Computed values

rigid-ion Morse (force field) gives orthorhombic tridymite (silica) (C222_1) a mean atomic volume of 15 Å^3/atom. Measurements on it find a volume of 15.08 Å³/atom (diffraction).
HSE06@PBE predicts that ordered MoS1.25Se0.75 (Pm) ((001) plane strained biaxially by -2.4%) has a calculated band-gap energy of 1.3 eV.
HSE06@PBE gives ordered Al0.5Ga1.5O3 (Cm) a calculated E_g^dir of 4.646 eV. In the lab, Al0.5Ga1.5O3 (alloy, monoclinic beta, C2/m) shows a band gap of 5.15 eV (film, XPS energy loss onset).
PBEsol gives LiZnP (F-43m) (+1% uniaxial strain along [001], other dimensions held) an energy relative to the unstrained structure of 0.283 meV per atom.
PBE+D3(BJ) predicts that MoSeTe (P6_3mc) ((0001) plane strained biaxially by +1.6%) (remark: without LO-TO splitting) has a highest-frequency Γ mode without LO–TO splitting of 318 cm⁻¹.
PBE+rVV10L gives 4H-germanium ((0001) plane strained biaxially by +2.25%) a mean atomic volume of 25 Å^3/atom. Experimentally, unstrained Ge (Fd-3m) has a volume of 22.63 Å³/atom (298 K, diffraction).
PET-OMat-S (machine-learned potential) predicts that GaRu3C (Pm-3m) (with the lattice vectors of ZrRu3C) has a compression modulus of 192 GPa.
LDA gives D022 NbPd3 (with the lattice vectors of NbAl3) a N(E) within ~0.2 eV of E_F of 0.528 states/eV per atom and a Fermi velocity averaged over the Fermi surface of 4.558 10⁵ m/s.
r²SCAN gives ordered W0.875Mo0.125 (C2/m) ((001) plane strained biaxially by -2.4%) a distance from W to its farthest first-shell neighbor of 2.795 angstrom and a relative change in the (001) interplanar spacing of 2.159 %.
PBE+D3(BJ) predicts that CuSnO2 (P4mm) has an a-axis lattice constant of 3.858 angstrom, a c of 4.044 angstrom, a density of 5.909 g/cc, a mean nearest-neighbour distance of 2.035 angstrom, a smallest first-neighbour distance of tin of 2.261 angstrom and a distance from Sn to its farthest first-shell neighbor of 2.261 angstrom.
r²SCAN predicts that scandium (P6/mmm) has a N(E) within ~0.4 eV of E_F of 1.679 states/eV per atom, a G_Hill of 31.60 GPa, an isotropic Young's modulus in the Voigt–Reuss–Hill (VRH) scheme of 79.61 GPa, an energy with respect to the hexagonal close-packed structure of 43.54 meV per atom, a Poisson's ratio (Hill) of 0.260 and an aggregate compressional wave velocity V_P of 5.668 km s⁻¹. In experiments on Sc (P63/mmc), the longitudinal speed of sound is 5.57 km/s (polycrystal, transducer transit time). In experiments on Sc (hcp, α, P63/mmc), the Poisson's ratio is 0.279 (298 K). In experiments on Sc (α, close-packed hexagonal, P63/mmc), the shear modulus is 29.1 GPa (300 K). In experiments on Sc (α, hcp, P63/mmc), the Young's modulus is 75.2 GPa (300 K).
MACE-MPA-0 (machine-learned potential) predicts that rhodochrosite (manganese carbonate) (remark: without LO-TO splitting) has a highest-frequency Γ mode without LO–TO splitting of 1335 cm⁻¹. Measurements on MnCO3 (R-3c) find a highest zone-centre phonon of 1414 cm⁻¹ (single crystal, Raman).
PBEsol predicts that a nanosheet of tungsten diselenide (ε_biax = +1% in plane) (remark: without LO-TO splitting) has a highest-frequency Γ mode without LO–TO splitting of 307 cm⁻¹.
PBEsol predicts that TiMoSi4 (Amm2) has a mean atomic volume of 14 Å^3/atom.
SevenNet-l3i5 (machine-learned potential) gives ordered Ge0.5Si0.5O2 (C2) (remark: without LO-TO splitting) a highest-frequency Γ mode without LO–TO splitting of 1124 cm⁻¹.
PBEsol predicts that ordered In0.5Al0.5Sb (Cm) (uniaxially strained by -1% along [010]) has a distance from Sb to its farthest first-shell neighbor of 3.083 angstrom and an average transverse strain of 0.370 %.